First-principles data

crystal  symmetry  system  functional  result  expt.
BiMn  P6₃/mmc  magnetic moments reversed on every other (0001) plane  RPBE  N(E) within ~0.4 eV of EF 0.815 states/eV per atom; maximum site-projected spin moment 3.647 μ_B  BiMn (P63/mmc): ordered moment = 3.5 μB (single crystal, for Mn, 300 K, single-crystal neutron diffraction)
Ta3Ni8Al  R3m  -  PBEsol  N(E) within ~0.4 eV of EF 1.008 states/eV per atom  -